First-principles data

| Compound | Symmetry | System | Theory | Remark | Result | measured |
|---|---|---|---|---|---|---|
| KNiFeF6 | Pmmm, #47 | - | r2SCAN+U | - | density 3.61 g/cm³; energy above the convex hull of competing phases 30 meV atom⁻¹ | - |
| K2NaScAs2 | Ibam | - | HSEsol | - | theoretical electronic band gap 1.88 eV | - |
| CaCu4As2 | R-3m, #166 | - | r²SCAN | - | mean atomic volume 15.8 A^3/atom | - |
| Tl2SrTe2 | R-3m, #166 | - | r2SCAN+rVV10 | - | theoretical minimum direct band gap 1.79 eV | - |
| Zr6CI12 | R-3, #148 | - | r2SCAN+rVV10 | - | density 5.60 g/cm³; energy above the convex hull of competing phases -4 meV atom⁻¹; cohesive energy (E_coh) 4.32 eV per atom | - |
| CaBeNF | I2_12_12_1, #24 | - | r2SCANh | - | ΔHf -1.99 eV per atom | - |
| LiMn3O4 | P-4m2, #115 | - | r²SCAN | - | density 5.04 g/cm³; energy above the convex hull of competing phases 28 meV atom⁻¹; cohesive energy (E_coh) 4.84 eV per atom; N(EF) 0.19 per eV per atom | - |
| SrMnCrThO6 | P-1, #2 | - | r2SCAN+U | - | density 7.24 g/cm³ | - |
| Nb3PdB6 | Pmmn, #59 | - | r²SCAN | - | mean atomic volume 9.9 A^3/atom | - |
| K2NaAlH5 | Amm2 | - | r²SCAN | - | ΔHf -0.29 eV per atom | - |
| CsBaMg3P3 | P4/nmm, #129 | - | LAK | - | ΔHf -0.93 eV per atom | - |
| LiSn2P2 | R-3m, #166 | - | r²SCAN | - | magnetic moment per atom 0.00 μB/atom | - |
| Be2ScF7 | Cmmm, #65 | - | GGA-PBE | - | magnetic moment per atom 0.00 μB/atom | - |
| Ti2VBN2 | Cmcm, #63 | treated as non-magnetic | GGA-PBE | - | incompressibility 272 GPa | - |
| Cs2ThUSe6 | Fm-3m, #225 | - | r2SCAN+rVV10 | - | theoretical electronic band gap 0.39 eV | - |
| BaIn2Te4 | Cccm, #66 | - | r²SCAN | - | mean atomic volume 39.0 A^3/atom | - |
| MgMoO4 | P3121 | - | r2SCAN+U | - | mean atomic volume 19.8 A^3/atom | MgMoO4 (C2/m): volume 13.23 Å³/atom (293 K, diffraction) |
| lead zinc tungstate | R3, #146 | - | HSE | - | theoretical electronic band gap 3.75 eV | - |
| LiBO2 | P212121 | - | G0W0 with the Bethe-Salpeter equation (from r2SCAN) | estimated for the indirect exciton, with the direct one at 10.43 eV | theoretical G0W0+BSE optical gap 10.23 eV | LiBO2 (P21/c): optical gap 7.56 eV (vacuum-UV transmission cutoff) |
| PrCr2Si2C | P4/mmm, #123 | - | GGA-PBE | - | density 5.99 g/cm³; N(EF) 0.71 per eV per atom | - |
| VCoAsTe | P3m1 | - | r²SCAN | - | maximum local magnetic moment 2.00 Bohr magnetons; volume magnetization μ0M 0.50 T; Fermi-level spin polarization magnitude 88 %; min(E_non-FM) − EFM 9 meV per magnetic atom | - |
| CaNi5P3 | Cmcm, #63 | - | r²SCAN | - | ΔHf -0.77 eV per atom | - |
| PbHgF6 | R-3, #148 | - | HSE | - | theoretical minimum direct band gap 3.11 eV | - |
| Ca2H3Br | R-3m, #166 | - | r2SCAN+rVV10 | - | magnetic moment per atom 0.00 μB/atom | - |
| potassium tetrachlorochromate(II) | Pbam, #55 | - | GGA-PBE | - | mean atomic volume 27.9 A^3/atom | - |
| CuNbS3 | C2/m | - | r2SCAN+rVV10 | - | theoretical offset of the lowest direct gap above the band gap Eg in a free-standing single layer 0.01 eV; isolated-layer ionization energy IE (work function if metallic) 6.08 eV; vacuum level offset ΔE_vac between the two sides of an isolated layer 0.00 eV; theoretical band gap increase from bulk to freestanding monolayer 0.20 eV; total magnetic moment per area of an isolated single layer 0 μB per nm² | - |
| Cr3O4 | I41/amd | - | r²SCAN | - | density 5.08 g/cm³; cohesive energy (E_coh) 5.34 eV per atom | - |
| AgZnPS4 | I-4 | - | r²SCAN | - | magnetic moment per atom 0.00 μB/atom | - |
| thorium oxyfluoride | P2_1/m, #11 | - | r²SCAN | - | ΔHf -4.29 eV per atom | ThOF2 (phase not stated): formation enthalpy -1665.2 kJ/mol, or -4.3147 eV/atom (298 K) |
| LiTaOF4 | P4/n | - | HSE | - | theoretical electronic band gap 6.54 eV | - |
| NiAl2GeO6 | R3 | - | r2SCAN+U | the magnetic order is undecided | maximum local magnetic moment 1.68 Bohr magnetons; volume magnetization μ0M 0.00 T; min(E_non-FM) − EFM -0.4 meV per magnetic atom | - |
| RbFeScF6 | I-4m2 | - | r²SCAN | - | maximum local magnetic moment 3.44 Bohr magnetons; volume magnetization μ0M 0.34 T; min(E_non-FM) − EFM 0.0 meV per magnetic atom | - |